crystal	space group	case	experiment	method	result
SnPb5O8	P-1	-	-	rev-vdW-DF2	onset of strong absorption (10 per μm) 2.514 eV; reflectance at 589 nm 23.33 %; refractive index at 589 nm 2.869; extinction coefficient at 589 nm 0.000; refractive index at 193 nm 1.596; extinction coefficient at 193 nm 1.395
cesium tin tribromide (CsSnBr3)	P4/mbm	-	-	revTPSS	onset of strong absorption (10 per μm) 2.029 eV; reflectance at 589 nm 22.70 %; refractive index at 589 nm 2.694; extinction coefficient at 589 nm 0.544; refractive index at 193 nm 1.652; extinction coefficient at 193 nm 0.511
BaZrGeO5	C2/c	-	-	PBEsol	onset of strong absorption (10 per μm) 4.713 eV; reflectance at 589 nm 12.61 %; refractive index at 589 nm 2.101; extinction coefficient at 589 nm 0.000; refractive index at 193 nm 1.868; extinction coefficient at 193 nm 1.013
hafnium dioxide (HfO2)	Pa-3	in the PtO2 lattice	unstrained HfO2 (phase not stated): refractive index = 2.08 (at 480 nm)	MVS	onset of strong absorption (10 per μm) 6.093 eV; reflectance at 589 nm 13.50 %; refractive index at 589 nm 2.162; extinction coefficient at 589 nm 0.000; refractive index at 193 nm 3.253; extinction coefficient at 193 nm 0.489
MgHg3Se2Te2	Cmm2	in the MgCd3Se2Te2 lattice	-	r2SCAN	onset of strong absorption (10 per μm) 1.804 eV; reflectance at 589 nm 33.57 %; refractive index at 589 nm 3.382; refractive index at 193 nm 2.099; extinction coefficient at 193 nm 1.917
TeSe2	P41212	-	-	HSE06	onset of strong absorption (10 per μm) 1.698 eV; reflectance at 589 nm 43.75 %; refractive index at 589 nm 4.463; extinction coefficient at 589 nm 1.376; refractive index at 193 nm 0.984; extinction coefficient at 193 nm 1.510
Na2HCl	P4/mmm	-	-	r2SCAN	onset of strong absorption (10 per μm) 4.917 eV; reflectance at 589 nm 6.268 %; refractive index at 589 nm 1.668; extinction coefficient at 589 nm 0.000; refractive index at 193 nm 1.622; extinction coefficient at 193 nm 0.898
Sc6TeO12	R-3	under an applied pressure of 12 GPa	-	r2SCAN	onset of strong absorption (10 per μm) 5.406 eV; reflectance at 589 nm 12.93 %; refractive index at 589 nm 2.123; extinction coefficient at 589 nm 0.000; refractive index at 193 nm 2.773
Hf4ZrTiN4O6	Cm	under an applied pressure of 6 GPa	-	HSE06	onset of strong absorption (10 per μm) 3.848 eV; reflectance at 589 nm 16.10 %; refractive index at 589 nm 2.340; extinction coefficient at 589 nm 0.000; refractive index at 193 nm 2.585; extinction coefficient at 193 nm 1.035
Hg3BeS2Se2	Cmm2	-	-	B1WC	onset of strong absorption (10 per μm) 2.454 eV; reflectance at 589 nm 25.42 %; refractive index at 589 nm 3.009; extinction coefficient at 589 nm 0.258; refractive index at 193 nm 2.184; extinction coefficient at 193 nm 1.413
CsCaSbCl6	P312	biaxial ε∥ = +1%, (0001) plane	-	revTPSS	onset of strong absorption (10 per μm) 3.716 eV; reflectance at 589 nm 9.570 %; refractive index at 589 nm 1.896; extinction coefficient at 589 nm 0.000; refractive index at 193 nm 0.432; extinction coefficient at 193 nm 0.494
PZT 50/50 (Pb2ZrTiO6)	P4/mmm	-	PbZr0.5Ti0.5O3 (alloy, P4mm): refractive index = 2.54 (film, ellipsometry at 633 nm)	r2SCAN	onset of strong absorption (10 per μm) 3.403 eV; reflectance at 589 nm 22.06 %; refractive index at 589 nm 2.771; extinction coefficient at 589 nm 0.000; refractive index at 193 nm 2.630; extinction coefficient at 193 nm 1.656
cobalt phosphosulfide (CoPS)	P21/c	-	-	mBEEF	onset of strong absorption (10 per μm) 1.875 eV; reflectance at 589 nm 45.41 %; refractive index at 589 nm 4.888; extinction coefficient at 589 nm 1.071; refractive index at 193 nm 2.095; extinction coefficient at 193 nm 2.167
Cd2Pb2Se3Te	P3m1	-	-	PBEsol	onset of strong absorption (10 per μm) 1.650 eV; reflectance at 589 nm 31.80 %; refractive index at 589 nm 3.223; extinction coefficient at 589 nm 1.033; refractive index at 193 nm 1.288; extinction coefficient at 193 nm 1.886
zinc peroxide (ZnO2)	Pa-3	under uniaxial strain of +2% in the [110] direction	-	HSE06	onset of strong absorption (10 per μm) 4.760 eV; reflectance at 589 nm 8.937 %; refractive index at 589 nm 1.853; extinction coefficient at 589 nm 0.000; refractive index at 193 nm 2.018; extinction coefficient at 193 nm 0.252
In2GaAlN4	Amm2	-	-	AK13	onset of strong absorption (10 per μm) 2.992 eV; reflectance at 589 nm 18.37 %; refractive index at 589 nm 2.474; extinction coefficient at 589 nm 0.232; refractive index at 193 nm 2.377; extinction coefficient at 193 nm 1.087